DFT results

Formula	Space group	Case	Theory	Result	expt.
AlCo	Pnma	-	DFT (PBEsol)	average DOS within approximately ±0.2 eV of the Fermi level 0.896 states/eV per atom	-
Cr2Rh3	I4/mmm	-	DFT (r2SCAN)	computed bandgap energy 0.00 eV	-
KB6	Pm-3m	-	N12	E_f 0.04 eV per atom	-
C12H12N2Te2	P-1	-	PET-OMAD-S+D3(BJ) (machine-learned potential)	V/N 10.6 Å3/atom	volume 11.63 Å³/atom (93 K, diffraction)
Pb3SnS2Se2	Pmm2	+1.5% uniaxial strain parallel to [100]	HSEsol	computed minimum direct band gap 0.312 eV	-
Sc4PSeS2	P2/m	-	DFT (r2SCAN)	V/N 18.7 Å3/atom	-
BaCa3Ge4O12	Pm	-3.6% biaxial strain in the (100) plane, other dimensions held	LC-ωPBE	computed minimum direct band gap 9.621 eV	-
C28H14O6	P21/c	-	rVV10	E_f -0.30 eV per atom	-
CaLi2Ga	Fm-3m	-	DFT (r2SCAN)	compression modulus 31 GPa	-
Al2Se3S2	Cm	-	r²SCAN+D3(BJ)	V/N 23.3 Å3/atom	-
MoWPt4Si6	Pm	-1% (001) biaxial strain	DFT (PBEsol)	average DOS within approximately ±0.4 eV of the Fermi level 0.210 states/eV per atom; E(ε) − E(0) 3.882 meV per atom; average of the two in-plane principal stresses (tension taken as positive) -4.211 GPa	-
C7H8S	P21	pressurized to 2 GPa	r²SCAN+D3(BJ)	V/N 9.0 Å3/atom	-